Task: estimate the phonons alone in r2SCAN, at 300 K result for rhodium phosphide (Rh2P) [Fm-3m] (spin-orbit: if heavy).
Answer: phonon contribution to the electrical resistivity at 300 K 3.92 μΩ cm and conduction-electron mean free path at 300 K calculated with r2SCAN plus any correction for spin-orbit interaction 25.0 nm

Task: estimate the Eliashberg theory (on r2SCAN's linear response, with PBEsol's spin-orbit correction) result for La4OsCI2 [P-3m1] (spin-orbit: if heavy).
Answer: T_c (iso. Eliashberg, r2SCAN, incl. any SOC correction) 1.6 K, anisotropic Eliashberg T_c (r2SCAN, with any spin-orbit correction) 1.9 K, EPC constant λ (r2SCAN, SOC-corrected where applicable) 0.59, α²F-weighted log-average phonon energy from r2SCAN, including any correction for SOC 10.5 meV, r2SCAN electronic specific heat coefficient γ, including any spin-orbit correction 13.57 mJ/(mol K²) and clean-limit London penetration depth (r2SCAN, with any spin-orbit correction) 96 nm

Task: estimate the r2SCAN result for lanthanum titanium niobium oxide (La4TiNb4O15) [R-3c] (wavelength: 633, thickness: 10).
Answer: ⟨σ_abs⟩/V over the 400–700 nm band for a small sphere in H₂O 18.5 μm² per μm³, ⟨σ_abs⟩/V over the 700–1350 nm band for a small sphere in H₂O 25.6 μm² per μm³ and average interband ε_2 from 800 to 2500 nm 11.4

Task: estimate the r2SCAN result for intermetallic ScHfCo4 [F-43m].
Answer: V/N 13.6 Å3/atom

When Ga2Se3 (phase not stated) is measured, the formation enthalpy is -0.841 eV/atom (298 K, emf cell).
Q: What does HSE06 give for Ga2Se3 [C2/m]?
A: The ΔH_f is -0.68 eV per atom.

In experiments on Ca3WO6 (P21/c), the band gap is 3.6 eV (powder, diffuse reflectance).
Q: What does HSE06 give for double perovskite Ca3WO6?
A: The theoretical bandgap energy is 4.76 eV.

Q: What does r2SCAN give for RbBa4Zr4N8F [P4/nmm]?
A: The ρ_calc is 5.52 g cm⁻³, the energy above the lowest-energy combination of other phases is 93 meV per atom and the crystal binding energy relative to isolated atoms is 5.53 eV per atom.

Task: estimate the r2SCAN+rVV10 result for the (02-21) Ir4Sb9As3 surface [R3] (remark: may be polar).
Answer: surface energy 1.23 J/m²